Compound, Symmetry, Method, Cell volume per atom [Å³ per atom], measured
triclinic C₁₄H₁₄N₄O₄, P1̄, HSE06+D3, 9.4, "volume = 9.93 Å³/atom (298 K, diffraction)"
Sc3Ni2Ag, P4/mmm, DFT (PBEsol), 16.6, -